Calculated properties

Calculations on Ir₃LiPu₄ (Im-3m) with DFT-r2SCAN yield an average volume per atom of 20.7 Å³ per atom. With r²SCAN+rVV10, we obtain for Cl₄InNa (C2/m) a heat of formation of -1.67 eV/atom. Calculations on Mg₄O₅V (I4/m) with DFT-HSE06 yield a phonon mean-free-path at a normalised accumulated thermal conductivity of 0.5 at room temperature (Peierls–Boltzmann equation, HSE06) of 81.8 nm and a relative contribution of four-phonon processes to the scattering of heat-carrying modes at room temperature, from the Boltzmann transport equation with HSE06 of 6.2 %. Calculations on Sr4MnTi3O12 (Im-3m) with r²SCAN+U yield a net magnetization of 0.00 Bohr magnetons per atom. Calculations on BeCu₈ (I4/mmm) with DFT-r2SCAN yield a ρ of 8.66 g/cc, a signed distance to the hull of all other phases (positive above) of 7 meV per atom, an E_coh per atom of 3.90 eV/atom and a N(E_F) of 0.28 per eV per atom. Calculations on BaCu₃Ga₂ (Cmmm) (spin-orbit: if heavy) with phonons alone in r²SCAN, at 300 K yield a ρ_ph(300 K) from r2SCAN with any SOC correction of 25.38 uOhm cm and a r2SCAN electron mean free path at room temperature, including any spin-orbit correction of 4.8 nm. Calculations on Ga₂Se₅ (C2/m) with HSE06, on the structure from r²SCAN+rVV10 yield an electronic contribution to the relative permittivity at the HSE06 level of 8.79. With DFT-r2SCAN, we obtain for ZrNb3In2C2 (P3m1) an average volume per atom of 16.4 Å³ per atom. Calculations on GaScTe₃ (Cmc2₁) with HSE06+D3 yield a computed minimum direct band gap of 0.81 eV, a ρ of 5.66 g/cc and a signed distance to the hull of all other phases (positive above) of 20 meV per atom. With DFT-r2SCAN, we obtain for BiO₆VZn₂ (Pnma) an optical dielectric constant of 4.46, a frequency of the softest optical mode at the Brillouin-zone center of 35 cm⁻¹, a max. Gamma-point phonon frequency (incl. LO/TO splitting) of 950 cm⁻¹ and an average frequency ω_avg of the polar lattice vibrations of 100 cm⁻¹. With DFT-r2SCAN, we obtain for the (212) surface of ScAgSn2 (P4/mmm) a specific surface energy of 0.72 J/m². Calculations on Ta3Si4 (I4/mmm) with DFT-r2SCAN yield a ρ of 10.28 g/cc, a signed distance to the hull of all other phases (positive above) of 191 meV per atom, an E_coh per atom of 6.38 eV/atom and a N(E_F) of 0.38 per eV per atom. Calculations on Mg₂Rb₂Te₃ (C2/c) with r²SCAN+rVV10 yield a net magnetization of 0.00 Bohr magnetons per atom. With HSE06 with independent particles, at long wavelengths, we obtain for Mg3NiO4 (Pm-3m) a Δn(ω→0) (IPA on HSE06 bands) of 0.000 and a static refractive index (HSE06, independent-particle approximation) of 1.80. Calculations on CsIn₅S₈ (C2/m) with perturbation theory for the dielectric response (r²SCAN) yield an ε_∞ (polaron model input) of 6.37. With derived from first-order quasi-harmonic phonons in HSE06 (with r²SCAN's k-mesh correction), we obtain for InO₆Y₃ (R-3) a thermoelastic relaxation strength at room temperature (HSE06) of 7.33 parts per thousand. Calculations on Cd₃SSe₂ (Cc) with DFT-r2SCAN yield a c-axis κ_lat at room temperature from first-principles Boltzmann transport (r²SCAN) of 6.96 W/(m·K). With HSE06+D3, we obtain for Ga₂S₃ (R-3m) a heat of formation of -0.69 eV/atom. Experimentally, Ga2S3 (Cc) has a formation enthalpy of -516 kJ/mol (298 K, thermochemical tables). Calculations on LaYAl4 (F-43m) with DFT-r2SCAN yield a computed band-gap energy of 0.00 eV. Calculations on As₃In₄P (P-43m) with r²SCAN+rVV10 yield a compression modulus of 63 GPa. With DFT-r2SCAN, we obtain for OPbZr₃ (Cmcm) a ρ of 8.84 g/cc, a signed distance to the hull of all other phases (positive above) of 120 meV per atom, an E_coh per atom of 5.80 eV/atom and a N(E_F) of 0.71 per eV per atom. Calculations on In₂Mg₂S₅ (P-3m1) with DFT-r2SCAN yield an EPC constant λ at a p-type doping level of 0.05 holes/atom (r2SCAN) of 0.431, a r2SCAN logarithmically averaged phonon energy ħω_log at a doping of 0.05 holes per atom of 11.5 meV, a r2SCAN-based critical temperature for superconductivity in anisotropic theory under p-type doping of 0.05 holes per atom of 0.7 K and a SC transition temperature (r2SCAN, hole-doped, 0.05 h⁺/atom) of 0.7 K. With Boltzmann equation in r²SCAN, we obtain for F₇K₃Zn₂ (I4/mmm) an off-diagonal share of κ_lat at room temperature with the r2SCAN meta-GGA of 23.19 %, an anisotropy factor κ_lat(max)/κ_lat(min) at room temperature from the BTE with the r2SCAN meta-GGA of 1.70, a minimum over directions of the lattice thermal conductivity κ_l at room temperature from r2SCAN Boltzmann transport of 1.40 W/(m·K), a mode-averaged phonon linewidth normalized by frequency at room temperature with the r2SCAN meta-GGA of 6.6 % and an average κ_L at room temperature (BTE, r2SCAN) of 2.04 W/(m·K). Calculations on chalcopyrite CuGaS₂ with DFT-r2SCAN yield a largest eigenvalue of κ_lat (r2SCAN, phonon BTE, T = 300 K) of 12.10 W/(m·K).